First-principles data

Ga₂AlN₃ (Immm) (-3% strain applied along the [100] axis) was studied in PET-MAD-S 1.6 (machine-learned potential), where its energy relative to the unstrained cell equals 12.26 meV/atom and its uniaxial stress, positive in tension equals -15.11 GPa.
ordered Ge₀.₅Si₀.₅O₂ (Cmmm) (+3% (001) biaxial strain, out-of-plane dimension fixed) was studied in rigid-ion Morse (force field), where its energy relative to the unstrained cell equals 27.05 meV/atom and its mean in-plane stress, positive in tension equals 14.54 GPa.
VSn2S3Se3 (P3m1) (-1.2% uniaxial strain along [1-100]) was studied in PBE+D3(BJ), where its lattice constant a equals 3.588 Å, its lattice constant c equals 17.55 Å, its density equals 5.236 g/cm³, its mean distance to the nearest neighbour equals 2.559 Å, its shortest distance from S to its first shell of neighbours equals 2.555 Å and its longest distance from S to its first shell of neighbours equals 2.573 Å.
Within rev-vdW-DF2, MoSeTe (R3m) (remark: without LO-TO splitting) is found to have a highest zone-center phonon frequency of 309 cm⁻¹.
Within rigid-ion Morse (force field), MnZrO3 (R3c) (-3% biaxial strain in the (0001) plane, other dimensions held) is found to have an energy relative to the unstrained cell of 29.62 meV/atom and a mean in-plane stress, positive in tension of -13.66 GPa.
Within r2SCAN+D3(BJ), GaAlNP (Pm) is found to have a density of states within about 0.2 eV of the Fermi level of 0.054 states/eV per atom.
HfNi4Sn (F-43m) was studied in LAK, where its density of states within about 0.2 eV of the Fermi level equals 0.730 states/eV per atom.
Within DFT-PBE, In₂Al₅BN₈ (P3m1) (at 4.5 GPa) is found to have a volume of 11 Å³ per atom.
LaAlO₃ (Imma) (at 4 GPa) was studied in PBE+D3 (remark: doubtful), where its hole mass (harmonic mean over directions) equals 1.583 m_e.
Within rev-vdW-DF2, TiPt₄Te₆Se₄ (P3m1) is found to have a volume of 24 Å³ per atom.
GeSi9 (Cm) (-2% uniaxial strain along [010]) was studied in GFN1-xTB (tight binding), where its volume equals 22 Å³ per atom.
ZnAg₇ (Pmm2) was studied in DFT-PBEsol, where its volume equals 16 Å³ per atom.
KNbS₂ (P6₃/mmc) was studied in PBE0@PBE, where its calculated band gap equals 1.9 eV.
ZrSi₅N₈ (R3̄m) was studied in PBE0@PBE, where its calculated smallest direct gap equals 3.715 eV.
Within PBE+U, Na₇Co₃V₂O₁₂ (C2) is found to have a net magnetic moment of 0.1 μB per atom.
NiBrI (R3m) was studied in MACE-MPA-0+D3(BJ) (machine-learned potential), where its bulk modulus equals 23 GPa.
TiSiO4 (F-43m) was studied in HSE06+D3(BJ), where its calculated smallest direct gap equals 6.123 eV.
Within PBE+D3(BJ), Ga4Te3Se (P3m1) (+3% uniaxial strain along [0001], other dimensions held) (remark: doubtful) is found to have a mean electron effective mass of 0.11 electron masses.
ordered Sn₀.₅Ge₀.₅ (I4̄m2) was studied in DFT-PBE, where its density of states within about 0.2 eV of the Fermi level equals 0.456 states/eV per atom and its mean Fermi velocity equals 12.06 10⁵ m/s.
Within DFT-PBEsol, W₂MoS₉ (Cmmm) (at 1 GPa) is found to have a calculated band gap of 0.0 eV.
PbTi2SiO6 (P4mm) was studied in DFT (r2SCAN), where its volume equals 14 Å³ per atom.
Within rev-vdW-DF2, a free-standing 2D crystal of GeSb₂Se₄ (biaxial strain ε∥ = +1%) is found to have a mean distance to the nearest neighbour of 2.793 Å, a height between the outermost atoms of 10.43 Å, a shortest distance from Se to its first shell of neighbours of 2.649 Å and a longest distance from Se to its first shell of neighbours of 3.010 Å.
Within DFT (r2SCAN), ordered Nb₀.₅Ta₁.₅Pt (Pmc2₁) (remark: doubtful: it includes the strain energy of another functional's geometry) is found to have a formation energy of -0.4 eV per atom.
ZnSO₄ (F4̄3m) (at 3 GPa) was studied in PET-OMat-S (machine-learned potential), where its volume equals 19 Å³ per atom. Experiment gives ZnSO4 (Pnma) at ambient pressure a volume of 11.55 Å³/atom (diffraction).